Calculated properties

NdPO4 [P21/c] by HSE06 hybrid DFT => heat of formation -3.1 eV/atom; vs expt.: formation enthalpy = -1965 kJ/mol (monazite, powder, 298.15 K, high temperature drop solution calorimetry)
Cs2AgBiBr6 [Fm-3m] by B3LYP => incompressibility 18 GPa; vs expt.: bulk modulus = 27.3 GPa
Ba2TiO4 [P21/c] by vdW-DF2 => heat of formation -3.4 eV/atom; vs expt.: formation enthalpy = -2243 kJ/mol
monoclinic MoO2 by BEEF-vdW, with its ensemble's spread => heat of formation -1.8 eV/atom; vs expt.: formation enthalpy = -588.9 kJ/mol (298 K)